thiospinel Ni2CoS4: theory against experiment

Band gap
- calculated, r²SCAN: 0.00 eV
- calculated, PBE: 0.00 eV
- calculated, HSE06: 0.00 eV
- experiment: 0 eV (spinel, metallic, no gap)

Lattice constant a
- calculated, PBE: 9.397 Å
- experiment: 9.424 Å (X-ray and neutron powder diffraction)